crystal, symmetry, system, method, mean atomic volume [Å³/atom], measured
orthorhombic GaLiSe2, Pmn2_1, -, DFT-PBE, 24, GaLiSe2 (Pna21): volume 22.98 Å³/atom (diffraction)
alpha-WC, -, -, DFT-r2SCAN, 10, "volume 10.38 Å³/atom (300 K, diffraction)"
rhombohedral ordered Hg0.8Zn0.2Se, R3m, +0.5% biaxial strain in the (0001) plane, CHGNet 0.3.0 (machine-learned potential), 29, -
CaCu5-type LaNi5, P6/mmm, -, DFT-PBEsol, 14, volume 14.42 Å³/atom (diffraction)
monoclinic AgLi2F3, C2/m, -, SevenNet-0+D3(BJ) (machine-learned potential), 11, -
rhombohedral Al3Ni, R-3m, +1.5% biaxial strain in the (0001) plane, DFT (LDA), 14, -
orthorhombic TiWO4, Cmmm, -, DFT-PBEsol, 11, -
orthorhombic GaAlNBi, Pmm2, -, DFT-PBEsol, 19, -